CdCN₂ in R3̄m, no. 166
functional: DFT-HSE06
average volume per atom: 13.4 Å³ per atom
measured: volume = 13.10 Å³/atom (diffraction)

Cs3KH4O4 in P1
functional: DFT-PBEsol
average volume per atom: 16.7 Å³ per atom